| formula | space group | system | theory | result | lab value |
|---|---|---|---|---|---|
| In$_2$NP | No. 115 | - | r2SCAN meta-GGA | mass density 5.632 g cm⁻³; ⟨d$_{NN}$⟩ 2.304 Å; cell length a 3.863 Å; cell parameter along the c axis 5.425 Å; average nearest-neighbor distance at the 4-coordinate P site 2.495 Å | - |
| palladium (Pd) | No. 225 | (001) plane strained biaxially by +1.5% | PET-OMat-S (machine-learned potential) | elastic strain energy 1.542 meV/atom; mean biaxial stress (tension positive) 1.002 GPa | - |
| indium monotelluride (InTe) | No. 225 | -3% biaxial strain in (111), no Poisson relaxation | DFT (PBEsol) | phonon contribution to the basal-plane electrical resistivity at 300 K 13.31 uOhm cm; phonon resistivity ρ$_{ph}$ parallel to c at T = 300 K 12.46 uOhm cm; e-ph coupling constant 0.520; electronic MFP λ$_e$ (T = 300 K) 8.806 nm | unstrained InTe (cubic rocksalt, Fm-3m): electron–phonon coupling constant 0.63 (by McMillan's formula, specific heat with McMillan formula) |
| BaAgTeF | No. 129 | - | DFT-LDA | electron band mass 0.25 m_0 | - |